AgPtRu₂ (P3m1), P = 4 GPa; DFT (r2SCAN); a 2.734 angstrom; length of lattice vector c 27.09 angstrom; crystallographic density Dx 14.35 g/cm³; mean nearest-neighbour distance 2.658 angstrom; shortest Ag–neighbor distance in the first coordination shell 2.734 angstrom; longest Ag bond length in the first coordination shell 2.890 angstrom
cadmium zirconate (R3c); DFT-PBEsol; a 5.541 angstrom; length of lattice vector c 14.48 angstrom; crystallographic density Dx 6.510 g/cm³; mean nearest-neighbour distance 2.086 angstrom
NiZn₂O₃ (P3̄m1), (0001)-plane biaxial strain: -1%; DFT-PBE; a 3.009 angstrom; length of lattice vector c 7.475 angstrom; crystallographic density Dx 6.727 g/cm³; mean nearest-neighbour distance 2.132 angstrom; shortest Zn–neighbor distance in the first coordination shell 2.146 angstrom; longest Zn bond length in the first coordination shell 2.150 angstrom
L10 CoNi (P4/mmm), at 5 GPa; DFT-PBEsol; a 2.410 angstrom; length of lattice vector c 3.507 angstrom; crystallographic density Dx 9.587 g/cm³; mean nearest-neighbour distance 2.410 angstrom; shortest Ni–neighbor distance in the first coordination shell 2.410 angstrom; longest Ni bond length in the first coordination shell 2.445 angstrom
ZnTe (F-43m); DFT-PBE; a 6.180 angstrom; crystallographic density Dx 5.430 g/cm³; mean nearest-neighbour distance 2.676 angstrom; closest interatomic contact involving zinc 2.676 angstrom [measured: a = 6.104 Å (300 K), density 5.636 g/cm³ (zincblende)]
SnSi3O8 (P2/m), -0.75% uniaxial strain along [001]; DFT-PBEsol; a 4.326 angstrom; cell parameter along the b axis 2.820 angstrom; length of lattice vector c 8.709 angstrom; crystallographic density Dx 5.172 g/cm³; mean nearest-neighbour distance 1.808 angstrom; shortest Sn–neighbor distance in the first coordination shell 1.988 angstrom
Cd2Mg2S3Te (Pmmm), at 2 GPa; DFT (r2SCAN); a 3.869 angstrom; cell parameter along the b axis 5.520 angstrom; length of lattice vector c 7.776 angstrom; crystallographic density Dx 4.972 g/cm³; mean nearest-neighbour distance 2.681 angstrom; shortest Cd–neighbor distance in the first coordination shell 2.619 angstrom
MoRu9 (P-6m2), -1% biaxial strain in the (0001) plane; DFT (r2SCAN); a 2.688 angstrom; length of lattice vector c 21.58 angstrom; crystallographic density Dx 12.36 g/cm³; mean nearest-neighbour distance 2.643 angstrom; shortest Ru–neighbor distance in the first coordination shell 2.631 angstrom; longest Ru bond length in the first coordination shell 2.730 angstrom
Hf₂CN (R3̄m), +0.5% [100] uniaxial strain; DFT-PBE; a 3.259 angstrom; length of lattice vector c 15.90 angstrom; crystallographic density Dx 13.08 g/cm³; mean nearest-neighbour distance 2.292 angstrom; shortest Hf–neighbor distance in the first coordination shell 2.286 angstrom; longest Hf bond length in the first coordination shell 2.318 angstrom
Li6CoCl8 (Fm-3m); DFT-PBE; a 10.28 angstrom; crystallographic density Dx 2.347 g/cm³; mean nearest-neighbour distance 2.512 angstrom [measured: a = 10.258 Å (powder, diffraction)]
ordered Sc₀.₂₅Al₀.₂₅In₀.₅N (P2/m), (001)-plane biaxial strain: -1%; DFT-PBE; a 5.469 angstrom; cell parameter along the b axis 3.170 angstrom; length of lattice vector c 5.553 angstrom; crystallographic density Dx 6.528 g/cm³; mean nearest-neighbour distance 2.193 angstrom; shortest In–neighbor distance in the first coordination shell 2.264 angstrom
Cd4MnS5 (R3m); DFT (LDA); a 4.038 angstrom; length of lattice vector c 49.22 angstrom; crystallographic density Dx 4.766 g/cm³; mean nearest-neighbour distance 2.449 angstrom; shortest S–neighbor distance in the first coordination shell 2.331 angstrom; longest S bond length in the first coordination shell 2.500 angstrom
L12 Ni₃Pt (Pm3̄m), P = 2 GPa; DFT-PBE; a 3.643 angstrom; crystallographic density Dx 12.74 g/cm³; mean nearest-neighbour distance 2.576 angstrom; shortest Ni–neighbor distance in the first coordination shell 2.576 angstrom; longest Ni bond length in the first coordination shell 2.576 angstrom; change in cell volume -0.935 % [measured: Ni3Pt (Pm-3m) at ambient pressure: a = 3.646 Å (295 K)]
ordered Na₀.₅Li₀.₅S (P3m1); DFT-PBEsol; a 4.220 angstrom; length of lattice vector c 9.839 angstrom; crystallographic density Dx 2.058 g/cm³; mean nearest-neighbour distance 2.443 angstrom
chrysoberyl-type beryllium chromite; PBE+U; a 9.985 angstrom; cell parameter along the b axis 5.809 angstrom; length of lattice vector c 4.600 angstrom [measured: a = 4.555, b = 9.792, c = 5.665 Å (olivine-type orthorhombic, 295 K, Pbnm setting, synchrotron X-ray powder diffraction, on the paper's own axes)]
PtCoGeSi (Pmc21), -3% uniaxial strain along [100]; DFT-PBE; a 3.372 angstrom; cell parameter along the b axis 6.186 angstrom; length of lattice vector c 5.448 angstrom; crystallographic density Dx 10.37 g/cm³; mean nearest-neighbour distance 2.331 angstrom; shortest Ge–neighbor distance in the first coordination shell 2.360 angstrom
VYAs₂ (P4/mmm), (001)-plane biaxial strain: -1.5%; DFT-PBEsol; a 3.805 angstrom; length of lattice vector c 5.446 angstrom; crystallographic density Dx 6.102 g/cm³; mean nearest-neighbour distance 2.690 angstrom; shortest Y–neighbor distance in the first coordination shell 2.690 angstrom; longest Y bond length in the first coordination shell 2.723 angstrom
PdTa2S2Se4 (C2/m), -1% biaxial strain in the (010) plane; PBE+D3(BJ); a 11.94 angstrom; cell parameter along the b axis 3.324 angstrom; length of lattice vector c 10.29 angstrom; crystallographic density Dx 7.755 g/cm³; mean nearest-neighbour distance 2.463 angstrom; shortest Ta–neighbor distance in the first coordination shell 2.476 angstrom
theta-CuAl₂ (I4/mcm); DFT-PBEsol; a 5.996 angstrom; length of lattice vector c 4.832 angstrom; crystallographic density Dx 4.492 g/cm³; mean nearest-neighbour distance 2.511 angstrom [measured: a = 6.066, c = 4.874 Å (θ (tetragonal)), density 4.35 g/cm³]
Sn2Ge3Si3 (P3m1); DFT (r2SCAN); a 4.098 angstrom; length of lattice vector c 13.54 angstrom; crystallographic density Dx 4.550 g/cm³; mean nearest-neighbour distance 2.470 angstrom
sodium manganese dioxide (P1̄); DFT-PBE; a 2.852 angstrom; cell parameter along the b axis 3.264 angstrom; length of lattice vector c 5.576 angstrom; crystallographic density Dx 4.054 g/cm³; mean nearest-neighbour distance 2.030 angstrom [measured: NaMnO2 (β, Pmmn): density 4.2 g/cm³]
AgCs₂AsI₆ (Fm3̄m), P = 2 GPa; DFT-PBE; a 11.53 angstrom; crystallographic density Dx 5.239 g/cm³; mean nearest-neighbour distance 3.101 angstrom; average of the 12 shortest interatomic distances from the Cs site 4.078 angstrom
Zr₃PbO₄F₆ (Fm3̄m); DFT-PBEsol; a 10.90 angstrom; crystallographic density Dx 6.760 g/cm³; mean nearest-neighbour distance 2.179 angstrom; shortest O–neighbor distance in the first coordination shell 2.136 angstrom; longest O bond length in the first coordination shell 2.136 angstrom
ordered BaZr₀.₅Ti₀.₅O₃ (Amm2), +0.5% [100] uniaxial strain; DFT-PBE; a 8.208 angstrom; cell parameter along the b axis 5.924 angstrom; length of lattice vector c 5.968 angstrom; crystallographic density Dx 5.833 g/cm³; mean nearest-neighbour distance 2.145 angstrom; shortest Ti–neighbor distance in the first coordination shell 1.842 angstrom